9R Li (R-3m): theory against experiment

### Superconducting temperature
| source | value | notes |
|---|---|---|
| isotropic Eliashberg theory in r2SCAN | 0.2 K | calculated |
| lab | 0.0004 K | roughly |

### Lattice constant a
| source | value | notes |
|---|---|---|
| DFT-PBEsol | 3.054 Å | calculated |
| DFT-r2SCAN | 3.075 Å | calculated |
| lab | 3.101 Å | 20 K, diffraction |

### Lattice constant c
| source | value | notes |
|---|---|---|
| DFT-r2SCAN | 22.37 Å | calculated |
| DFT-PBEsol | 22.44 Å | calculated |
| lab | 22.765 Å | 20 K, diffraction |